DFT results

1. CuPt-ordered InP0.5As0.5: GFN1-xTB (tight binding) bulk modulus K 60 GPa
2. Sr2HfZrO6 (space group P4/mmm): DFT-PBEsol cell volume per atom 14 Å³ per atom
3. zinc-blende CdTe (space group F-43m), -1.2% uniaxial strain along [110]: DFT-r2SCAN ρ 5.675 g cm⁻³, avg. NN distance rNN 2.834 Å, shortest center-to-vertex distance in the Cd coordination polyhedron 2.834 Å, maximum distance from Cd to its first-shell neighbors 2.838 Å, mean transverse strain ε_trans 0.401 % [expt.: unstrained CdTe (F-43m): density 5.86 g/cm³ (300 K)]
4. rhombohedral lanthanum gallium oxide (space group R-3c): DFT-PBEsol cell volume per atom 12 Å³ per atom [expt.: volume 11.91 Å³/atom (diffraction)]